crystal & symmetry & case & functional & remark & result & observed \\
\hline
Ge2PbSi7 & #160 & - & PET-OMat-S (machine-learned potential) & - & bulk modulus 69 GPa & - \\
BGaP2 & #156 & under biaxial strain of -1% in the (0001) plane & PW91 & without LO-TO splitting & highest zone-center phonon frequency 697 cm-1 & - \\
Ca3Cu2O4Cl2 & I4/mmm & - & r2SCAN+D3(BJ) & - & volume 14.1 Å³/atom & - \\
LaO6Y3 & #146 & under biaxial strain of -1.2% in the (0001) plane & PBEsol & - & mean electron effective mass 0.54 m_e & - \\
PtTi & #221 & cell parameters taken from TiFe & SevenNet-l3i5 (machine-learned potential) & without LO-TO splitting & highest zone-center phonon frequency 244 cm-1 & - \\
TiAl3O6 & R3 & - & r²SCAN & doubtful: it includes the strain energy of another functional's geometry & formation energy -3.24 eV/atom & - \\
AgFeSbSn & #31 & - & PBE & - & density 8.259 g/cm³; mean distance to the nearest neighbour 2.706 Å; lattice constant a 3.272 Å; lattice constant b 8.794 Å; lattice constant c 5.650 Å; mean distance from the Fe site to its 10 nearest neighbours 2.876 Å & - \\
Al5Co2Pt3 & #65 & - & rev-vdW-DF2 & - & net magnetic moment 0.12 μB/atom & - \\
zinc-blende InN & - & under biaxial strain of -1.6% in the (001) plane & PBEsol & without LO-TO splitting & highest zone-center phonon frequency 476 cm-1 & InN (F-43m): highest zone-centre phonon = 457 cm⁻¹ (film, Raman scattering) \\
Al3N4Sc & #8 & - & SCAN & - & mean electron effective mass 0.33 m_e & - \\
Bi2NbO8Ta & #6 & under uniaxial strain of -1.5% in the [100] direction & revPBE & - & calculated band gap 2.11 eV & - \\
AlCoRu & #63 & under biaxial strain of +2% in the (001) plane & PBEsol & - & longest distance from Ru to its first shell of neighbours 2.989 Å; strain normal to the (001) plane -1.272 % & - \\
Hf3Si3W2 & #193 & - & MACE-MPA-0 (machine-learned potential) & - & lowest optical phonon at the zone centre (negative if imaginary) 53.15 cm⁻¹ & - \\
GeO4Zr & #12 & cell parameters taken from ZrTiO4 & HSE06 & - & calculated band gap 4.43 eV & - \\
rock-salt PbS & - & - & PBE & - & Poisson's ratio (Hill average) 0.260; longitudinal speed of sound in a polycrystal 3.571 km/s; transverse speed of sound in a polycrystal 2.034 km/s; elastic Debye temperature 224.1 K & Poisson's ratio = 0.27 (polycrystal), longitudinal speed of sound = 3.649 km/s (295 K, Voigt-Reuss-Hill average of measured elastic constants), transverse speed of sound = 1900 m/s (300 K, ultrasonic pulse-echo), Debye temperature = 227 K (cubic, single crystal) \\
Ge3Se4Sn & #8 & +2.25% shear, axes [001] and [010] & RPBE & - & calculated band gap 0.35 eV & - \\
tetragonal BaC2 & I4/mmm & - & HSE06@PBE & - & calculated band gap 2.82 eV & - \\
O6PbSrTi2 & #121 & - & SevenNet-l3i5 (machine-learned potential) & - & volume 12.4 Å³/atom & - \\
CoFe2Pt2 & #107 & - & revTPSS & doubtful: it includes the strain energy of another functional's geometry & formation energy -0.08 eV/atom & - \\
CdSSeZn & #6 & +2% strain along [010], no Poisson relaxation & PBE & - & hole mass (harmonic mean over directions) 0.241 m_e; energy relative to the unstrained cell 2.302 meV/atom; uniaxial stress, positive in tension 1.704 GPa & - \\
La3LuO6 & #8 & - & BLYP+D3(BJ)-ATM & - & formation energy -3.69 eV/atom & - \\
CdO4SnZn & #26 & P = 4 GPa & PBE & - & mean electron effective mass 0.15 m_e & - \\
NbRe2Ta & #10 & - & PBE & - & density of states within about 0.2 eV of the Fermi level 0.555 states/eV per atom; mean Fermi velocity 6.249 10⁵ m/s & - \\
HfO8Sn3 & #47 & +1.5% shear, axes [100] and [001] & rev-vdW-DF2 & - & hole mass (harmonic mean over directions) 1.662 m_e & - \\
rock-salt GeSe & - & - & MS2 & - & volume 21.7 Å³/atom & GeSe (Pnma): volume = 22.57 Å³/atom (diffraction) \\
GaInSe2 & #164 & - & HSEsol & - & calculated smallest direct gap 1.116 eV & - \\
Rb2KInF6 & Fm-3m & +2.4% biaxial strain in the (001) plane & SevenNet-l3i5 (machine-learned potential) & - & volume 21.0 Å³/atom & unstrained Rb2KInF6 (Fm-3m): volume = 18.78 Å³/atom (298 K, diffraction) \\
B6P & R-3m & +1% uniaxial strain along [0001], other dimensions held & PBE & - & lowest optical phonon at the zone centre (negative if imaginary) 328.2 cm⁻¹; mean electronic relative permittivity 7.544; long-wavelength refractive index (mean over directions) 2.747; birefringence (extraordinary less ordinary index) 0.004 & unstrained B6P (R-3m): refractive index = 2.8 (at 589 nm, in the basal plane, 300 K) \\
AgCoCu2 & #123 & P = 2.5 GPa & PBE & - & calculated band gap 0.00 eV & - \\
ErHgSn & F-43m & - & WC & - & density of states within about 0.2 eV of the Fermi level 6.114 states/eV per atom; mean Fermi velocity 0.299 10⁵ m/s; spin polarisation near the Fermi level -96.53 %; largest spin moment on one atom 2.300 μB & - \\
CuO & P42/mmc & -1.5% biaxial strain in the (001) plane & PBE & - & density of states within about 0.2 eV of the Fermi level 0.563 states/eV per atom; mean Fermi velocity 2.953 10⁵ m/s; energy relative to the unstrained cell 4.319 meV/atom & - \\
RuCo2Ni & P3m1 & - & PBEsol & - & density of states within about 0.2 eV of the Fermi level 1.173 states/eV per atom; mean Fermi velocity 2.820 10⁵ m/s; spin polarisation near the Fermi level -28.81 %; largest spin moment on one atom 1.650 μB; Drude plasma energy (mean over directions) 5.652 eV; Drude plasma energy (in the basal plane) 6.060 eV & - \\